At the GGA-PBE level, ZrWGa6 [C2/m] (-1% biaxial strain in the (010) plane) shows an atomic volume of 16 Å³/atom.
According to HSE06@PBE, a nanosheet of In2SeS has a calculated minimum direct band gap of 2.695 eV.
According to LDA, Sr2Pd2Mg [C2/c] has an electronic density of states near the Fermi level (within about 0.2 eV) of 0.423 states/eV per atom.
At the MEAM (force field) level, B2 CoFe (-2% biaxial strain in the (001) plane) shows an atomic volume of 12 Å³/atom. Experiment gives unstrained CoFe (Pm-3m) a volume of 11.66 Å³/atom (diffraction).
According to PBE+D3(BJ), HfZrSe4 [P-3m1] has an atomic volume of 24 Å³/atom.
According to MACE-MPA-0 (machine-learned potential), Sn5C3 [P-43m] has a Vickers hardness (empirical model) of 4.724 GPa, an aggregate compressional wave velocity V_P of 4.750 km/s, a polycrystalline shear wave velocity of 2.208 km/s and an elastic-constant Debye temperature T_D of 271.1 K.
At the GGA-PBE level, L12 PdCu3 [Pm-3m] shows an electronic density of states near the Fermi level (within about 0.2 eV) of 0.366 states/eV per atom.
According to EAM (force field), CuWMoAl [F-43m] has a Voigt–Reuss–Hill shear modulus of 45.41 GPa, a VRH Young's modulus of 122.7 GPa, a c11 of 175.7 GPa, a c12 of 118.0 GPa, a c44 of 61.58 GPa and a Poisson's ratio ν_H in the Hill approximation of 0.351.
At the r2SCAN+rVV10 level, Ga5AlN6 [R3] (-0.8% biaxial strain in the (0001) plane) shows a directional harmonic mean hole mass ⟨1/m_h*⟩⁻¹ of 0.559 m₀, an energy relative to the unstrained structure of 2.191 meV/atom and a mean in-plane stress σ_∥ (positive = tensile) of -3.750 GPa.
At the GGA-PBE level, VWN2 [R-3m] (remark: doubtful) shows a formation energy per atom of -0.4 eV atom⁻¹.
At the HSE level, a sheet of ZrSeTe shows a calculated minimum direct band gap of 1.240 eV.
According to LDA, Au2SiP2 [Cmcm] (at 4.5 GPa) has an electronic density of states near the Fermi level (within about 0.2 eV) of 0.308 states/eV per atom.